Simulation summary

When fluorite-type PtAl2 (space group Fm-3m) (at 3 GPa) is calculated with EAM (force field), the volume per atom is 16.5 Å³/atom. When PtAl2 (Fm-3m) at ambient pressure is measured, the volume is 17.20 Å³/atom (diffraction). We ran PET-OMAD-S (machine-learned potential) on B2 CoAl (space group Pm$\bar{3}$m, No. 221) (at 9 GPa) and found that its polycrystalline P-wave velocity is 7.730 km s⁻¹, its v$_t$ (polycrystal) is 4.467 km s⁻¹ and its Debye temperature (elastic) is 669.2 K. As measured, CoAl (Pm-3m) at ambient pressure has a Debye temperature of 630 K (calorimetric, adiabatic low-temperature calorimetry).